Computed values

HSE06 predicts that zinc blende mercury telluride (remark: without LO-TO splitting) has a highest phonon wavenumber at q = 0 (without LO–TO splitting) of 104 cm⁻¹. As measured, HgTe (zinc blende, F-43m) has a highest zone-centre phonon of 116 cm⁻¹ (film, 1.5 K, resonant Raman scattering). PBEsol gives ordered Ga0.8Al0.2N in I-4m2 (at 4 GPa) (remark: without LO-TO splitting) a highest phonon wavenumber at q = 0 (without LO–TO splitting) of 778 cm⁻¹. r2SCAN gives ordered Hf0.5Ti0.5Ru in Fm-3m ((001) biaxial strain, ε_∥ = +2.4%, ε_⊥ = 0) (remark: without LO-TO splitting) a highest phonon wavenumber at q = 0 (without LO–TO splitting) of 227 cm⁻¹. PBEsol gives TaAu in Cmme (remark: without LO-TO splitting) a highest phonon wavenumber at q = 0 (without LO–TO splitting) of 185 cm⁻¹. SevenNet-0 (machine-learned potential) gives K2NaAgF6 in Fm-3m (using the K2NaCuF6 cell parameters) (remark: without LO-TO splitting) a highest phonon wavenumber at q = 0 (without LO–TO splitting) of 541 cm⁻¹. PET-MAD-S 1.6 (machine-learned potential) predicts that Mg2NiN2 in C2/m ((001) biaxial strain, ε_∥ = +3%, ε_⊥ = 0) (remark: without LO-TO splitting) has a highest phonon wavenumber at q = 0 (without LO–TO splitting) of 693 cm⁻¹. PBEsol gives tetragonal Fe2B in I4/mcm (remark: without LO-TO splitting) a highest phonon wavenumber at q = 0 (without LO–TO splitting) of 584 cm⁻¹. PBEsol predicts that Ga4B2As3Sb3 in P3m1 ((0001) biaxial strain, ε_∥ = +1.5%, ε_⊥ = 0) (remark: without LO-TO splitting) has a highest phonon wavenumber at q = 0 (without LO–TO splitting) of 617 cm⁻¹. PET-MAD-S 1.6 (machine-learned potential) predicts that Ca2PdNiZn in Imm2 (at 20 GPa) (remark: without LO-TO splitting) has a highest phonon wavenumber at q = 0 (without LO–TO splitting) of 309 cm⁻¹. r2SCAN gives CaHgCl2 in R-3m (strained +3.38% in shear between [0001] and [11-20]) (remark: without LO-TO splitting) a highest phonon wavenumber at q = 0 (without LO–TO splitting) of 267 cm⁻¹. rVV10 gives 2H-tantalum disulfide ((0001) in-plane biaxial strain of +3%) (remark: without LO-TO splitting) a highest phonon wavenumber at q = 0 (without LO–TO splitting) of 376 cm⁻¹. Experimentally, unstrained TaS2 (2H, P63/mmc) has a highest zone-centre phonon of 400 cm⁻¹ (Raman spectroscopy). PBEsol gives Ba2SrH3O3Br3 in R3 (+1% uniaxial strain along [11-20]) (remark: without LO-TO splitting) a highest phonon wavenumber at q = 0 (without LO–TO splitting) of 3584 cm⁻¹. PBEsol gives BeZn3STe3 in R3m (remark: without LO-TO splitting) a highest phonon wavenumber at q = 0 (without LO–TO splitting) of 478 cm⁻¹. HSE06 predicts that 2H-CuAlO2 in P63/mmc (-0.8% biaxial strain in the (10-10) plane) (remark: without LO-TO splitting) has a highest phonon wavenumber at q = 0 (without LO–TO splitting) of 882 cm⁻¹. Experimentally, unstrained CuAlO2 (rhombohedral delafossite, R-3m) has a highest zone-centre phonon of 767.2 cm⁻¹ (Raman spectroscopy). HSE06 gives NiCoO2 in R-3m (+2.4% biaxial strain in the (0001) plane) (remark: without LO-TO splitting) a highest phonon wavenumber at q = 0 (without LO–TO splitting) of 772 cm⁻¹. r2SCAN gives YSc2InN4 in P4/mmm ((001) in-plane biaxial strain of -1%) (remark: without LO-TO splitting) a highest phonon wavenumber at q = 0 (without LO–TO splitting) of 553 cm⁻¹.